r2SCAN meta-GGA run on Zr2Ir2In [P4/mbm] finished: interband imaginary permittivity ε″ at 3 eV = 17, interband imaginary permittivity ε″ at 5 eV = 14
r2SCAN meta-GGA run on Sc2Au4Zn3 [C2/m] finished: intraband plasma frequency = 4.46 eV, √⟨v_F²⟩ = 5.44 ×10⁵ m/s, product of resistivity and mean free path = 14.5 ×10⁻¹⁶ Ω m², minimum plasma frequency = 4.03 eV, ħω_p (max) = 5.15 eV, best-axis ρλ = 11.0 ×10⁻¹⁶ Ω m²
r²SCAN+rVV10 run on Ag3ZrTe4 [P-43m] finished: intraband plasma frequency = 2.12 eV, √⟨v_F²⟩ = 2.30 ×10⁵ m/s, product of resistivity and mean free path = 26.7 ×10⁻¹⁶ Ω m²
HSE06 hybrid DFT run on Ca10Al6Si13N30 [P1] finished: calculated band gap = 3.06 eV
r2SCAN meta-GGA run on Zr6MoIn5 [P2/m] finished: mean interband ε″ (800–2500 nm) = 38
r2SCAN meta-GGA run on NbFeRhPt [Pmmm] finished: atomic volume = 14.5 A^3/atom
r2SCAN meta-GGA run on La2Sc2Ge2O [I4/mmm] finished: local magnetic moment on La = 0.19 μ_B, local magnetic moment on Sc = 0.09 μ_B, local magnetic moment on Ge = -0.03 μ_B
HSE06 hybrid DFT run on half-Heusler TaFeSb finished: calculated min. direct gap = 2.42 eV, calculated SOC-corrected band gap = 1.57 eV, calculated smallest direct gap including spin–orbit coupling (SOC) = 2.38 eV; vs expt.: band gap 0.53 eV (room-temperature FTIR reflectance)
r2SCAN meta-GGA run on trinickel carbide [P6322] finished: Ni–C nearest-neighbor distance = 1.87 Å
r2SCAN meta-GGA run on LiMnTeO6 [P312] finished: real permittivity ε′ at 633 nm = 4.0, imaginary dielectric function ε2(633 nm) = 0.51
r2SCAN meta-GGA run on Y2MgSn2 [P4/mbm] finished: bare conduction-electron plasma energy Ep = 2.71 eV, lowest bare plasma energy over all polarisations = 2.51 eV, lowest bulk plasmon energy = 13.55 eV, solar absorptance at zero transmittance = 51 %, luminous transmittance of a 10 nm thick film = 24 %, spectral width of the hyperbolic regime = 0.00 eV
r2SCAN meta-GGA run on CsIrTaO6 [Imma] finished: electron effective mass for density of states calculations = 2.3 m0, effective density of states in the conduction band at 300 K = 9e+19 cm^-3, ΔE to next CB (same spin) = 0.21 eV, hole effective mass mh* = 6.6 m0, DOS effective mass m*_DOS (holes) = 6.7 m0, effective density of states for holes at T = 300 K = 4.4e+20 cm^-3
r2SCAN meta-GGA run on Rh2AlSi [Cmcm] finished: EFG tensor eigenvalue Vzz for Rh = -1.61 ×10²¹ V/m², η of the EFG at Rh = 0.75, EFG tensor eigenvalue Vzz for Al = -1.41 ×10²¹ V/m², η of the EFG at Al = 0.35, Al quadrupolar coupling magnitude = 4.98 MHz, max. NQR freq. (Al) = 1.46 MHz
r2SCAN meta-GGA run on Ba2Au2Al [C2/m] finished: DOS at EF = 0.60 per eV per atom
r2SCAN meta-GGA run on Li2AgSiF8 [Cmmm] finished: mean Bader charge on lithium atoms = 0.93 e, mean Bader charge on silver atoms = 1.29 e, mean Bader charge on silicon atoms = 3.42 e, mean Bader charge on fluorine atoms = -0.82 e
r2SCAN meta-GGA run on yttrium polyphosphate [C2221] finished: C11 = 169 GPa, C12 = 79.9 GPa, C13 = 34.5 GPa, C22 = 175 GPa, C23 = 16.8 GPa, C33 = 150 GPa
r²SCAN with spin–orbit coupling run on Ta2W2O11 [C2] finished: spin-splitting energy ΔE (VB) = 10 meV, CB spin splitting = 77 meV, CB spin-splitting coefficient α = 0.49 eV Å
r²SCAN+rVV10 run on BaLa5Te6 [C2/m] finished: intraband plasma frequency = 3.73 eV, √⟨v_F²⟩ = 5.52 ×10⁵ m/s, product of resistivity and mean free path = 20.6 ×10⁻¹⁶ Ω m², minimum plasma frequency = 3.53 eV, ħω_p (max) = 4.03 eV, best-axis ρλ = 17.9 ×10⁻¹⁶ Ω m²
r2SCAN meta-GGA run on Sr3Ca4Sn3N2 [Cmmm] finished: Sr-4d N(EF) per eV per Sr atom = 0.067, Ca-3d N(EF) per eV per Ca atom = 0.056, Sn-5s N(EF) per eV per Sn atom = 0.032, Sn-5p N(EF) per eV per Sn atom = 0.23, N-2p N(EF) per eV per N atom = 0.028
r²SCAN+rVV10 run on FeTaNb2Se10 [Pm] finished: Fe 3d electron count per atom (filled states) = 6.5, band center ε_3d − EF of occupied Fe states = -2.77 eV, Ta 5d electron count per atom (filled states) = 3.9, Nb 4d electron count per atom (filled states) = 4.0, Se 4p electron count per atom (filled states) = 4.3, band center ε_4p − EF of occupied Se states = -3.66 eV
r²SCAN+rVV10 run on CsRbPaBr6 [P-31c] finished: local magnetic moment on Pa = 0.97 μ_B
r2SCAN meta-GGA run on Ca2Mg2Cu [Cmc21] finished: Bader volume averaged over Ca sites = 17.4 Å^3, Bader volume averaged over Mg sites = 24.8 Å^3, Bader volume averaged over Cu sites = 45.7 Å^3
r²SCAN+rVV10 run on VSI [P21/m] finished: local magnetic moment on V = 1.81 μ_B, local magnetic moment on S = -0.11 μ_B, local magnetic moment on I = -0.05 μ_B
r²SCAN+rVV10 shifted to the HSE06 gap run on Fr2In2As2O [C2/m] finished: refractive index n (λ → ∞) = 2.65, optical dielectric constant = 7.01, refractive index at a wavelength of 589 nm = 3.01, optical birefringence (λ → ∞) = 0.399, Δn at 589 nm = 0.661, E_onset (direct absorption, α = 1/μm) = 1.52 eV
r²SCAN+rVV10 run on tin(II) methylphosphonate [P21/c] finished: EFG tensor eigenvalue Vzz for Sn = -26.9 ×10²¹ V/m², η of the EFG at Sn = 0.16, EFG tensor eigenvalue Vzz for C = -0.21 ×10²¹ V/m², η of the EFG at C = 0.81, EFG tensor eigenvalue Vzz for P = -2.90 ×10²¹ V/m², η of the EFG at P = 0.12
r²SCAN+rVV10 run on C17H15FO3S [P-1] finished: energy above the ground-state hull = 217 meV/atom, cohesive energy of the solid = 5.04 eV atom⁻¹, theoretical density = 1.49 g/cm^3
r2SCAN meta-GGA run on Nb5Mo4Pt [P4/mmm] finished: atomic volume = 16.7 A^3/atom
r2SCAN meta-GGA run on Ho2Au5F21 [P-1] finished: electron effective mass for density of states calculations = 14 m0, effective density of states in the conduction band at 300 K = 1.3e+21 cm^-3, splitting between the lowest and second-lowest conduction bands = 0.12 eV, hole effective mass mh* = 30 m0, DOS effective mass m*_DOS (holes) = 18 m0, effective density of states for holes at T = 300 K = 1.9e+21 cm^-3
r²SCAN+rVV10 run on C20H22Br2I2N8O4S2 [P-1] finished: I–I nearest-neighbor distance = 2.78 Å
r2SCAN meta-GGA run on Y3Ru8B6 [Fmmm] finished: Bader volume averaged over Y sites = 14.3 Å^3, Bader volume averaged over Ru sites = 16.5 Å^3, Bader volume averaged over B sites = 8.8 Å^3
r²SCAN+rVV10 shifted to the HSE06 gap run on C11H11AgN2O3S [P-1] finished: principal refractive index at 589 nm (axis inclined 48° to c) = 1.66, refractive index for 589 nm light polarised at an angle of 51° to the a-axis = 1.92, 589 nm refractive index along an indicatrix axis inclined at 40° to b = 1.96
r2SCAN meta-GGA run on Y3BSe2 [Fddd] finished: DOS at EF = 0.16 per eV per atom